Calculated properties

Task: estimate the DFT-HSE06 result for Cu2HfSe3 (C2/m, monoclinic).
Answer: volume 21 Å³ per atom

Q: What does r2SCAN+U give for TlCu3O2 (C2/m, monoclinic)?
A: The volume is 16 Å³ per atom.

Q: What does DFT-r2SCAN give for Bi3MgZn2O8 (P-1)?
A: The volume is 15 Å³ per atom.

Experimentally, Nb2CS2 (P-3m1) has a volume of 15.82 Å³/atom (diffraction).
Task: estimate the HSE06+D3 result for Nb2CS2 (P3m1, trigonal).
Answer: volume 15 Å³ per atom

Task: estimate the DFT-r2SCAN result for Na2ZnSn5 (C2, monoclinic).
Answer: volume 28 Å³ per atom

Task: estimate the r2SCAN+U result for La2Gd2Cu2ZrTiO12 (P21, monoclinic).
Answer: volume 12 Å³ per atom

Task: estimate the DFT-r2SCAN result for MnBe2As2 (P-3m1, trigonal).
Answer: volume 16 Å³ per atom

Q: What does r2SCAN+rVV10 give for Pt2Te13 (P21/m)?
A: The volume is 32 Å³ per atom.